{"formula": "Fe3NiB2", "sg": "Fmm2, orthorhombic", "xc": "r²SCAN", "lowest optical phonon at the zone centre (negative if imaginary) [cm⁻¹]": 133.0}
{"formula": "Ti4LiCu", "sg": "Cmmm, orthorhombic", "xc": "BEEF-vdW", "density of states within about 0.4 eV of the Fermi level [states/eV per atom]": 0.922}
{"formula": "Ge2MnSe4", "sg": "R-3m, rhombohedral", "xc": "rVV10", "volume [Å³ per atom]": 23.4}
{"formula": "rhombohedral graphite (C)", "sg": "R-3m, rhombohedral", "case": "(0001) plane strained biaxially by -0.8%", "measured": "unstrained C (R-3m): volume = 8.74 Å³/atom (diffraction)", "xc": "r2SCAN+rVV10", "volume [Å³ per atom]": 8.6}
{"formula": "chalcopyrite CuBSe2", "case": "(001) plane strained biaxially by +0.5%", "xc": "PBEsol", "computed band gap [eV]": 1.31}
{"formula": "BiGaF6", "sg": "R-3", "xc": "HSE06", "lowest optical phonon at the zone centre (negative if imaginary) [cm⁻¹]": 73.76}
{"formula": "Mg2H2O3", "sg": "P-3m1, trigonal", "case": "ε_[11-20] = -1%, uniaxial", "xc": "HSE06+BSE", "binding energy of the lowest direct exciton [eV]": 0.617, "energy of the lowest bright exciton [eV]": 5.230, "refractive index at 589 nm with excitons": 1.708}
{"formula": "Cu2PS4", "sg": "I-42m, tetragonal", "xc": "HSE06", "remark": "doubtful: it relaxed to a cell whose proportions differ from the given one's by over 8%", "formation energy [eV per atom]": -0.27}